DFT results

With GGA-PBEsol, we obtain for Fe5Co4Pd (P4/mmm) a ρ_calc of 9.034 g cm⁻³, a mean nearest-neighbor separation of 2.438 Å, an a of 2.750 Å, a cell parameter along the c axis of 15.11 Å and an average distance from the Pd site to its 12 nearest neighbors of 2.682 Å.
Calculations on hexagonal TiSiC2 (P6_3mc) ((0001) plane strained biaxially by +1%) with GGA-PBE yield a frequency of the lowest Γ-point optical mode (negative values denote imaginary frequencies) of 107.9 cm^-1.
With TPSS, we obtain for tetragonal PbTiO3 (P4mm) (-2.4% biaxial strain in the (001) plane) a volume per atom of 12.7 Å³/atom. In the lab, unstrained PbTiO3 (P4mm) shows a volume of 12.63 Å³/atom (diffraction).
Calculations on tetragonal NaAuB2Te4 (I422) with PET-OMat-S (machine-learned potential) (remark: without LO-TO splitting) yield a highest Γ-point phonon frequency of 592 cm^-1.
With GGA-PBE, we obtain for a sheet of NbTiS4 a mean nearest-neighbor separation of 2.465 Å, a thickness between the outermost atoms of 3.078 Å, an a of 3.344 Å, a b-axis lattice constant of 5.809 Å and an average distance from the Ti site to its 6 nearest neighbors of 2.463 Å.
With GGA-PBE, we obtain for KBiTi2O6 (Amm2) a ρ_calc of 5.734 g cm⁻³, a mean nearest-neighbor separation of 1.999 Å, an a of 7.809 Å, a b-axis lattice constant of 5.613 Å, a cell parameter along the c axis of 5.812 Å and an average distance from the Bi site to its 12 nearest neighbors of 2.784 Å. When K0.5Bi0.5TiO3 (alloy, tetragonal, P4mm) is measured, the density is 5.77 g/cm³ (ceramic, 298 K, X-ray density, powder XRD Rietveld).
Calculations on cubic Ba2TiRuO6 (Fm-3m) with LDA (VWN) yield a density of states N(E) averaged over approximately E_F ± 0.2 eV of 0.454 states/eV per atom, a spin polarization P close to the Fermi level of -13.96 % and a maximum local spin moment of 0.854 Bohr magnetons.
Calculations on cubic germanium selenide with GGA-PBEsol yield an incompressibility of 67 GPa. Experimentally, GeSe (Pnma) has a bulk modulus of 37.9 GPa.